hcp Ca by r2SCAN+D4 -> density of states within about 0.2 eV of the Fermi energy 1.208 states/eV per atom, average band velocity magnitude at EF 4.007 10⁵ m/s
Pt4Au5 in I4/mmm, (110) surface, 6.0 Å film by r2SCAN -> density of states within about 0.2 eV of the Fermi energy 0.809 states/eV per atom
NbW4Mo in No. 156, (11-20) surface, 4.5 Å thick film by PBEsol -> density of states within about 0.2 eV of the Fermi energy 1.144 states/eV per atom
HfGeS in P4/nmm, (100) surface, 3.6 Å film by HSE06 -> density of states within about 0.2 eV of the Fermi energy 0.425 states/eV per atom
B19 TiAu by AM05 -> density of states within about 0.2 eV of the Fermi energy 1.107 states/eV per atom, average band velocity magnitude at EF 2.773 10⁵ m/s, spin polarisation of the electronic states near the Fermi level 6.15 %, highest spin moment of any atom 0.552 μB; vs expt.: ordered moment 0.15 μB (orthorhombic Pmma, for Ti, neutron diffraction)
Ti3Fe2Pd in No. 123, (110) surface, 4.1 Å thick film by PBEsol -> density of states within about 0.2 eV of the Fermi energy 0.941 states/eV per atom
V2CoPd in No. 123 by PBEsol -> density of states within about 0.2 eV of the Fermi energy 1.121 states/eV per atom, average band velocity magnitude at EF 3.174 10⁵ m/s, G_Hill 95.56 GPa, VRH Young's modulus 252.5 GPa, single-crystal elastic constant C11 430.2 GPa, single-crystal elastic constant C12 107.3 GPa
Ca2Zn3Ge in No. 26, (010) surface, 7.7 Å thick film by r2SCAN (remark: doubtful) -> density of states within about 0.2 eV of the Fermi energy 0.570 states/eV per atom